First-principles data

Formula	Symmetry	Theory	Remark	Result	measured
ZrSe3	P21/m	BLYP	it relaxed far from the starting structure	unit-cell parameter a 5.651 Å; length of lattice vector b 3.862 Å; c lattice constant 15.940 Å; beta 92.87 °	a = 5.411, b = 3.749, c = 9.44 Å (on the paper's own axes)
Tl₂Te	C2/c, #15	MS2	-	unit-cell parameter a 15.647 Å; length of lattice vector b 8.902 Å; c lattice constant 30.977 Å; beta 100.44 °	-
CsHoZnTe₃	Cmcm, #63	PBE0	-	unit-cell parameter a 4.412 Å; length of lattice vector b 17.195 Å; c lattice constant 11.658 Å	a = 4.376, b = 16.721, c = 11.582 Å (153 K, diffraction, on the paper's own axes)
BaMgF₄	Cmc2₁, #36	revTPSS	-	unit-cell parameter a 4.123 Å; length of lattice vector b 14.668 Å; c lattice constant 5.862 Å	a = 4.129, b = 14.513, c = 5.818 Å (295 K, powder X-ray diffraction, on the paper's own axes)